Calculated properties

formula & symmetry & system & method & remark & result & lab value \\
\hline
Co16ScSi15 & R3 & - & r2SCAN & - & density 6.76 g/cm³; energy above competing phases 54 meV/atom; cohesive energy 5.13 eV/atom; states at Fermi level 0.20 per eV per atom & - \\
Ba2Si4Sr & P42/mnm & - & r2SCAN & - & density 3.76 g/cm³; energy above competing phases 18 meV/atom; cohesive energy 4.00 eV/atom & - \\
KLi2O12Si4Ta & C2 & (001) surface plane & r2SCAN & may be polar & surface energy 0.98 J/m² & - \\
AsGe8Te & Cmc21 & - & r²SCAN+D4 & - & barrier to sliding 1.05 meV/Å² & - \\
Ca5Lu2O8 & Immm & - & r2SCAN & - & shear modulus 77 GPa; Young's modulus 189 GPa & - \\
Ag2CdGeSe2Te2 & C2 & - & the study of doping limits (r²SCAN+rVV10, against HSE06's band edges) & - & n-type doping limit below the conduction-band bottom 0.26 eV; p-type doping limit above the valence-band top 0.21 eV & - \\
Hf2O6Th & P21/c & - & HSE06 & - & formation energy -3.67 eV per atom & - \\
LuZrBi2 & P-3m1 & (10-10) surface & RPBE & - & adsorption energy of N by RPBE -0.94 eV & - \\
strontium metatantalate (SrTa2O6) & P42/mnm & - & r2SCAN & - & volume 13.3 Å³ per atom & SrTa2O6 (Pnma): volume 13.12 Å³/atom (diffraction) \\
Ba2Fe2GeO7 & P21 & - & r²SCAN+U & - & formation energy -2.35 eV per atom & - \\
hexagonal close-packed ruthenium & - & - & r2SCAN & - & density 12.44 g/cm³; energy above competing phases 1 meV/atom; cohesive energy 6.30 eV/atom; states at Fermi level 0.77 per eV per atom & density 12.41 g/cm³ (hexagonal, 293 K), cohesive energy 6.63 eV per atom (standard atomization enthalpy) \\
Ga10Se13 & R3 & - & the study of doping limits (r²SCAN+rVV10, against HSE06's band edges) & - & p-type doping limit above the valence-band top 0.71 eV; n-type doping limit below the conduction-band bottom 1.05 eV; lower doping limit 0.71 eV & - \\